r2SCAN run on calcium nickel fluoride CaNiF6 in No. 148, ε_[1-100] = +4.5%, uniaxial finished: atomic volume = 13.0 A^3/atom
LDA run on ordered In0.5Al0.5P in No. 115, -3% (100) biaxial strain finished: atomic volume = 21.5 A^3/atom
PET-MAD-S 1.6 (machine-learned potential) run on francium palladium oxide FrPdO2 in No. 63 finished: atomic volume = 24.8 A^3/atom
HSE06 run on Ga2InNSb2 in Imm2 finished: atomic volume = 23.4 A^3/atom
PBEsol+D3(BJ) run on cubic ZnTe, ε_[111] = +0.8%, uniaxial finished: atomic volume = 26.9 A^3/atom [observed: unstrained ZnTe (F-43m): volume = 28.22 Å³/atom (diffraction)]
mBEEF run on Sr-Ag compound SrAg5 in No. 216 finished: atomic volume = 21.2 A^3/atom [observed: SrAg5 (P6/mmm): volume = 21.29 Å³/atom (diffraction)]
r2SCAN run on GaB2As2Sb in P3m1 finished: atomic volume = 18.1 A^3/atom
MEAM (force field) run on Mo-Pt compound MoPt2 in No. 71, ε_[100] = -0.5%, uniaxial finished: atomic volume = 14.9 A^3/atom [observed: unstrained MoPt2 (Immm): volume = 14.77 Å³/atom (diffraction)]
PBEsol run on yttrium nickel mercury germanide YNiHgGe2 in No. 119, +1.5% (001) biaxial strain finished: atomic volume = 18.4 A^3/atom
r2SCAN+D3(BJ) run on ordered W0.5Mo0.5S2 in No. 187, ε_[11-20] = -1%, uniaxial finished: atomic volume = 17.8 A^3/atom
PET-OMAD-S+D3(BJ) (machine-learned potential) run on magnesium tin nitride MgSnN2 in No. 33 finished: atomic volume = 13.6 A^3/atom
rVV10 run on ZrPtS2Se2 in Pm finished: atomic volume = 22.5 A^3/atom
HSE06 run on FeB-type HfSi finished: atomic volume = 17.0 A^3/atom [observed: volume = 16.97 Å³/atom (diffraction)]
optB88-vdW run on ordered HgS0.25Te0.75 in No. 156 finished: atomic volume = 34.9 A^3/atom
PET-OMat-S (machine-learned potential) run on tungsten vanadium titanium carbide WVTiC3 in No. 174 finished: atomic volume = 10.1 A^3/atom
PET-OMat-S (machine-learned potential) run on rubidium rhenium chloride RbReCl6 in No. 148 finished: atomic volume = 30.2 A^3/atom